{"formula": "AlGa2N3", "sg": "Imm2", "case": "neutral vacant Ga site (VGa)", "xc": "r²SCAN", "change of the net moment by a vacancy [μB]": 3}
{"formula": "Rh5Cr", "sg": "C2/m", "xc": "r²SCAN", "bulk modulus [GPa]": 239}
{"formula": "GaIrLa2", "sg": "Amm2", "xc": "r2SCAN+rVV10", "shear modulus [GPa]": 16, "Young's modulus [GPa]": 43}
{"formula": "TaCu2CsSe4", "sg": "Ama2", "case": "start: HSE06", "xc": "G₀W₀@HSE06", "least direct gap by G0W0 from HSE06 [eV]": 3.04, "excess of the least direct gap over the band gap by G0W0 from HSE06 [eV]": 0.03}
{"formula": "tricalcium aluminate (Ca3Al2O6)", "sg": "R-3m", "xc": "HSE06", "calculated least direct gap [eV]": 4.77, "density [g/cm³]": 2.96, "energy above competing phases [meV/atom]": 89, "measured": "Ca3Al2O6 (cubic, Pa-3): density 3.02 g/cm³"}
{"formula": "ZnCa4O5", "sg": "R-3m", "xc": "r2SCAN+U, scaled to measurement", "energy of Mn²⁺'s emission from r2SCAN+U [eV]": 1.68}
{"formula": "IrYGe(101) surface", "sg": "Pnma", "xc": "r²SCAN", "work function [eV]": 2.97}
{"formula": "FeBi3O7", "sg": "C222_1", "xc": "r2SCAN+rVV10", "formation energy [eV/atom]": -1.29}
{"formula": "boron oxide-I(01-11) surface", "xc": "PET-MAD, on structures that it relaxed and DFT didn't", "remark": "on (01−11), O next to B, H to O", "barrier to splitting adsorbed H2O by a learned potential, which relaxed the structures [eV]": 0.87, "transition-state energy for splitting H2O by a learned potential, which relaxed the structures [eV]": -0.21, "energy of H2O's fragments side by side by a learned potential, which relaxed the structures [eV]": -1.03}
{"formula": "PbS2", "sg": "I4/mcm", "xc": "r2SCAN+rVV10", "formation energy [eV/atom]": -0.42}
{"formula": "germanium monoxide (GeO)", "sg": "P2_12_12_1", "xc": "r²SCAN", "volume [Å³/atom]": 15.5}
{"formula": "Zr2CaBaO6", "sg": "Imm2", "xc": "HSE06", "calculated least direct gap [eV]": 5.31}
{"formula": "Ni2LaGeSb", "sg": "P4/nmm", "xc": "r²SCAN", "mean energy of a set of vacancies [eV]": 1.49}
{"formula": "Rh3Bi2Se2", "sg": "C2/m", "xc": "r²SCAN", "volume [Å³/atom]": 21.2}
{"formula": "CdHgTeS", "sg": "R3m", "xc": "r2SCAN+rVV10", "formation energy [eV/atom]": -0.39}
{"formula": "NbCuO3F", "sg": "P-1", "xc": "HSE06", "calculated band gap [eV]": 4.02}
{"formula": "cubic strontium titanate", "sg": "Pm-3m", "xc": "HSE06", "calculated least direct gap [eV]": 3.71, "measured": "smallest direct gap 3.85 eV (spectroscopic ellipsometry at room temperature)"}
{"formula": "Zr8O3N", "sg": "C2/m", "xc": "r²SCAN", "formation energy [eV/atom]": -1.78}
{"formula": "barium metavanadate (BaV2O6)", "sg": "C222", "xc": "r2SCAN+rVV10", "density [g/cm³]": 4.00, "energy above competing phases [meV/atom]": -9, "cohesive energy [eV/atom]": 6.11}
{"formula": "Co6Si2B", "sg": "P-62m", "case": "dilute Cu dopant", "xc": "r²SCAN", "heat of solution of Cu [eV]": 0.43, "heat of solution of Cu at saturation [eV]": 0.43, "change of volume by one atom of Cu [Å³]": 0.9, "excess of the heat at saturation over that from the element [eV]": 0.00}
{"formula": "Be2MgP2", "sg": "P-3m1", "xc": "r²SCAN", "electronic permittivity by r2SCAN": 8.63}
{"formula": "Zn2GeSiP4", "sg": "I-4", "case": "Zn-site Hg (HgZn)", "xc": "the study of a defect (r2SCAN, against HSE06's band edges)", "defect's formation energy in mid-gap, under the growth that favours it [eV]": 0.17, "defect's formation energy in mid-gap on its cheapest site, under the growth that favours it [eV]": 0.17}
{"formula": "IrTiSi", "sg": "Pnma", "xc": "r2SCAN, Reuss's bound at 300 K", "Reuss bulk modulus at 300 K by r2SCAN [GPa]": 216.1}
{"formula": "RhFeNb6", "sg": "Pm-3", "xc": "r2SCAN+rVV10", "density [g/cm³]": 8.89, "energy above competing phases [meV/atom]": 23, "cohesive energy [eV/atom]": 6.57, "states at Fermi level [per eV per atom]": 0.87}
{"formula": "Cu8Ni", "sg": "I4/mmm", "xc": "r²SCAN", "density [g/cm³]": 9.26, "energy above competing phases [meV/atom]": 7, "cohesive energy [eV/atom]": 3.97, "states at Fermi level [per eV per atom]": 0.31}
{"formula": "scheelite-type barium molybdate", "sg": "I4_1/a", "case": "Br at an interstitial site (Br_i)", "xc": "the study of a defect (r2SCAN, against HSE06's band edges, with one trapped carrier's self-interaction removed)", "defect's formation energy in mid-gap, under the growth that favours it [eV]": 3.36, "interstitial's formation energy in mid-gap, from its element [eV]": 2.28}
{"formula": "WTa3", "sg": "Immm", "xc": "r²SCAN", "density [g/cm³]": 17.30, "energy above competing phases [meV/atom]": -2, "cohesive energy [eV/atom]": 8.02, "states at Fermi level [per eV per atom]": 0.86}
{"formula": "Sn8TiZn7Cu16Se24S8", "sg": "P1", "xc": "r²SCAN", "formation energy [eV/atom]": -0.50}
{"formula": "HgMgTe2(11-20) surface", "sg": "R3m", "xc": "r2SCAN+rVV10", "remark": "on (11−20), O next to Mg, H to Mg and Te", "barrier to splitting adsorbed H2O in the try's functional [eV]": 1.17, "transition-state energy for splitting H2O in the try's functional [eV]": -0.01}
{"formula": "Ca3PbS4", "sg": "Pm-3m", "xc": "HSE06", "calculated band gap [eV]": 1.47}
{"formula": "Cd5SeS4", "sg": "I-4m2", "xc": "r²SCAN", "electronic permittivity by r2SCAN": 5.70}
{"formula": "Nb4TiC4", "sg": "C2/m", "xc": "r²SCAN", "magnetic moment [μB/atom]": 0.00}